Substitutional Sb on the Te site (site 4 of 4) in a sheet of Ga₃Te₂Se (8.33% Sb-doped) was studied in LDA, where its WF equals 5.18 eV.
Within PBEsol, the (1 1 1) facet of rhodium (Rh) (10.9 Å thick layer) is found to have a WF of 5.31 eV. Measurements on the (111) surface of Rh (Fm-3m) find a work function of 5.46 eV (single crystal, (111) face, recommended value from a review of measurements).
the (11-20) WC-type molybdenum phosphide surface (6.4 Å thick layer) was studied in PBE, where its WF equals 4.53 eV.
the (1 1 1) L12 Pt₃Zn surface (4.5 Å thick layer) was studied in LDA, where its WF equals 5.61 eV.
A (100) film of Ni2Ag3 (about 8 Å thick, with Cu for the outermost Ag) was studied in PBEsol, where its WF equals 4.87 eV.
The (1 0 0) facet of platinum germanide (Pt₂Ge₃) in Pnma (8.2 Å thick layer) was studied in PBEsol, where its WF equals 4.86 eV.
A sheet of H2CoO2 in P-3m1 (2 layers) was studied in rev-vdW-DF2, where its WF equals 2.24 eV.
Within PBEsol, the (1 0 0) Si₂CGe surface in Pmn2₁ (5.0 Å thick layer) is found to have a WF of 4.82 eV.
The (11-20) facet of Ru-Pt compound RuPt in P-6m2 (6.9 Å thick layer) was studied in r²SCAN, where its WF equals 5.01 eV.
The (0001) surface of trigonal Te in P3221 (4.0 Å film) was studied in LDA, where its WF equals 4.30 eV. Measurements on Te (A8, P3121) find a work function of 4.76 eV (photoelectric).
Within WC, the (1 1 1) L12-ordered Fe₃Pt surface (8.5 Å thick layer) is found to have a WF of 5.02 eV.
A (10-10)-oriented film of diniobium carbide (Nb₂C) (around 8 angstroms thick, outermost niobium swapped out for tungsten) was studied in PBEsol, where its WF equals 4.14 eV.
Within optB88-vdW, the (0 0 1) facet of tungsten molybdenum silicide (WMo₂Si₆) in C222 (19.7 Å thick layer) is found to have a WF of 4.43 eV.
Within r²SCAN, the (1 1 0) C1b MnPtSb surface (8.8 Å thick layer) is found to have a WF of 4.59 eV.
Within PBEsol, the (11-20) facet of strontium manganese arsenide (SrMn₂As₂) in P-3m1 (7.9 Å thick layer) (remark: not the ground state) is found to have a WF of 3.40 eV.
The (1 0 0) facet of yttrium scandium indium nitride (YScInN₃) in Imm2 (5.0 Å thick layer) was studied in PBE+rVV10L, where its WF equals 3.91 eV.